Crystal  Space group  Method  Remark  Result  measured
YScAlInN4  Cm  GGA-PBEsol  -  ε∞ (isotropic average) 8.888; orientationally averaged refractive index in the long-wavelength limit 2.981  -
CdPb5S6  C2/m  GGA-PBEsol  doubtful  ε∞ (isotropic average) 15.83; orientationally averaged refractive index in the long-wavelength limit 3.979  -
Y4SeS3Te2  C2  GGA-PBEsol  -  ε∞ (isotropic average) 7.462; orientationally averaged refractive index in the long-wavelength limit 2.732  -
aluminum vanadate (AlVO4)  Cmcm  GGA-PBEsol  -  ε∞ (isotropic average) 4.142; orientationally averaged refractive index in the long-wavelength limit 2.035  -
Cs3TlGa2O6  C2/m  GGA-PBEsol  -  ε∞ (isotropic average) 5.109; orientationally averaged refractive index in the long-wavelength limit 2.260  -
Cs2CaZn2Se3S  Cm  GGA-PBEsol  -  ε∞ (isotropic average) 5.206; orientationally averaged refractive index in the long-wavelength limit 2.282  -
Mg4SeSTe2  I-4  GGA-PBEsol  -  ε∞ (isotropic average) 5.156; orientationally averaged refractive index in the long-wavelength limit 2.271; Δn (ne − no) 0.008  -
CsSnBi  P6_3mc  GGA-PBEsol  doubtful  ε∞ (isotropic average) 22.97; orientationally averaged refractive index in the long-wavelength limit 4.793  -
Cs2CuBrCl6  I4/mmm  SG4  doubtful  ε∞ (isotropic average) 7.557; orientationally averaged refractive index in the long-wavelength limit 2.749  -
Cd4S3Se  Cm  GGA-PBEsol  doubtful  ε∞ (isotropic average) 6.715; orientationally averaged refractive index in the long-wavelength limit 2.591  CdSe0.25S0.75 (alloy, P63mc): refractive index = 2.32 (film, transmission)
TlHgInBr6  P312  GGA-PBEsol  -  ε∞ (isotropic average) 4.574; orientationally averaged refractive index in the long-wavelength limit 2.139  -
Al5P3Sb2  Imm2  AK13  -  ε∞ (isotropic average) 7.687; orientationally averaged refractive index in the long-wavelength limit 2.773  -
AlIn2Si3C3N3  P31m  GGA-PBEsol  -  ε∞ (isotropic average) 6.750; orientationally averaged refractive index in the long-wavelength limit 2.598; Δn (ne − no) 0.087  -
BaCa2MgSnSiO8  P3  GGA-PBEsol  -  ε∞ (isotropic average) 3.662; orientationally averaged refractive index in the long-wavelength limit 1.914; Δn (ne − no) 0.059  -
SnSi3Se8  C2  GGA-PBEsol  -  ε∞ (isotropic average) 7.238; orientationally averaged refractive index in the long-wavelength limit 2.690  -
Cu4MoW3O14  P1  GGA-PBEsol  doubtful  ε∞ (isotropic average) 10.77; orientationally averaged refractive index in the long-wavelength limit 3.281  -
α-lithium gallate  -  GGA-PBEsol  -  ε∞ (isotropic average) 3.735; orientationally averaged refractive index in the long-wavelength limit 1.933; Δn (ne − no) -0.156  LiGaO2 (Pna21): electronic permittivity = 2.9 (along b, spectroscopic ellipsometry), refractive index = 1.7768 (single crystal, at 500 nm, middle principal value)
Fr3CsCuBr3  Amm2  GGA-PBEsol  -  ε∞ (isotropic average) 3.206; orientationally averaged refractive index in the long-wavelength limit 1.791  -
K2NH5  Cm  GGA-PBEsol  -  ε∞ (isotropic average) 2.665; orientationally averaged refractive index in the long-wavelength limit 1.633  -
InGeTe3  P-31m  SG4  doubtful  ε∞ (isotropic average) 14.80; orientationally averaged refractive index in the long-wavelength limit 3.847  -
LiBa2AgP2  P-6m2  N12  doubtful  ε∞ (isotropic average) 10.62; orientationally averaged refractive index in the long-wavelength limit 3.259  -
Mg2Ge3O8  C2/m  AK13  -  ε∞ (isotropic average) 3.036; orientationally averaged refractive index in the long-wavelength limit 1.742  -
Cd2Al3InO8  R-3m  GGA-PBEsol  -  ε∞ (isotropic average) 4.163; orientationally averaged refractive index in the long-wavelength limit 2.040  -
Li4BaSrO4  C2/m  GGA-PBEsol  -  ε∞ (isotropic average) 3.644; orientationally averaged refractive index in the long-wavelength limit 1.909  -